{"compound": "Cu2MnGeS4", "space_group": "I-42m", "system": "+2% (001) biaxial strain", "method": "SCAN", "calculated bandgap energy [eV]": 0.51, "lab value": "unstrained Cu2MnGeS4 (Pmn21): band gap = 1.9 eV"}
{"compound": "C4H6N4O3S2", "space_group": "P-1", "system": "-1.5% (100) biaxial strain", "method": "r2SCAN+D3(BJ)", "maximum first-shell bond length around hydrogen [Å]": 1.093}
{"compound": "ZnSnS", "space_group": "P2_1/m", "method": "DFT (LDA)", "density of electronic states g(E) within roughly 0.2 eV on either side of the Fermi level [states/eV per atom]": 0.211}
{"compound": "W2MoS4Te2", "space_group": "Cm", "system": "uniaxial strain ∥ [010]: +2%", "method": "rev-vdW-DF2", "remark": "doubtful", "m_e* [m0]": 0.68}
{"compound": "C2N2Se", "space_group": "Cmce", "method": "DFT (LDA)", "average volume per atom [Å³ per atom]": 18.3, "lab value": "C2N2Se (Pbca): volume = 20.38 Å³/atom (diffraction)"}
{"compound": "Pb4CdS3Se2", "space_group": "R3m", "system": "ε_biax = +1.5% in the (11-20) plane, all other strains zero", "method": "DFT-r2SCAN", "E(ε) − E(0) [meV per atom]": 4.253, "⟨σ_∥⟩ (tension positive) [GPa]": 1.753}
{"compound": "U2Ni3Al", "space_group": "P6_3/mmc", "method": "DFT-HSE06", "net magnetic moment μ [μB/atom]": 0.67}
{"compound": "brunogeierite (GeFe2O4)", "system": "-1% (111) biaxial strain", "method": "DFT-r2SCAN", "net magnetic moment μ [μB/atom]": 1.14}
{"compound": "LaCuSi", "space_group": "P4/nmm", "method": "PET-OMat-S (machine-learned potential)", "average volume per atom [Å³ per atom]": 20.9, "lab value": "LaCuSi (P63/mmc): volume = 21.41 Å³/atom (diffraction)"}
{"compound": "Zr6Mo", "space_group": "R-3", "method": "EAM (force field)", "average volume per atom [Å³ per atom]": 21.7}
{"compound": "BaCuTe2", "space_group": "P4/nmm", "system": "-0.5% (001) biaxial strain", "method": "DFT-HSE06", "density of electronic states g(E) within roughly 0.2 eV on either side of the Fermi level [states/eV per atom]": 0.156}
{"compound": "TiCl2", "space_group": "Fmm2", "system": "ε_biax = +1% in the (010) plane, all other strains zero", "method": "OFR2", "calculated bandgap energy [eV]": 0.89}
{"compound": "CdPt5Pd2", "space_group": "I4/mmm", "system": "[001], [100] shear strain component = +3.6%", "method": "DFT-HSE06", "calculated bandgap energy [eV]": 0.00}
{"compound": "CoPtNi2Si4", "space_group": "I4mm", "method": "MS-B86bl", "density of electronic states g(E) within roughly 0.2 eV on either side of the Fermi level [states/eV per atom]": 0.298}
{"compound": "Ba2FeTaO6", "space_group": "P4/mmm", "system": "ε_biax = +1.6% in the (001) plane, all other strains zero", "method": "BLYP", "remark": "not the ground state", "density of electronic states g(E) within roughly 0.2 eV on either side of the Fermi level [states/eV per atom]": 0.221, "spin polarization near E_F [%]": -67.36, "largest local spin magnetic moment μ_spin [μB]": 3.691, "E(ε) − E(0) [meV per atom]": 7.055, "⟨σ_∥⟩ (tension positive) [GPa]": 4.833}
{"compound": "Ga2AlN2P", "space_group": "Imm2", "system": "-0.5% (010) biaxial strain", "method": "PET-MAD-S 1.6 (machine-learned potential)", "E(ε) − E(0) [meV per atom]": 0.667, "⟨σ_∥⟩ (tension positive) [GPa]": -1.525}
{"compound": "Ti4InPbN2", "space_group": "P-6m2", "method": "r2SCAN-L", "density of electronic states g(E) within roughly 0.2 eV on either side of the Fermi level [states/eV per atom]": 0.665}
{"compound": "Cd2SSe", "space_group": "Fddd", "method": "DFT (LDA)", "density of electronic states g(E) within roughly 0.4 eV on either side of the Fermi level [states/eV per atom]": 0.301}
{"compound": "RbLiHgSe2", "space_group": "I-4m2", "method": "DFT-r2SCAN", "average volume per atom [Å³ per atom]": 27.3}
{"compound": "Ba2SrCdTe4", "space_group": "Cmmm", "method": "DFT-HSE06", "calculated bandgap energy [eV]": 1.31}
{"compound": "Mo4IrRhCu2", "space_group": "P4/mmm", "method": "DFT-PBEsol", "ΔE_f [eV/atom]": 0.06}
{"compound": "HfTi2Zn2Al2", "space_group": "Cm", "system": "Cm order with 70% unlike pairs", "method": "HSE12s", "calculated bandgap energy [eV]": 0.00}
{"compound": "GeSb2Se2Te2", "space_group": "R-3m", "method": "WC", "calculated bandgap energy [eV]": 0.00}
{"compound": "LaCrO3", "space_group": "Imma", "method": "MACE-MPA-0 (machine-learned potential)", "bulk modulus K [GPa]": 162, "lab value": "LaCrO3 (Pnma): bulk modulus = 188 GPa (high-pressure neutron powder diffraction at room temperature)"}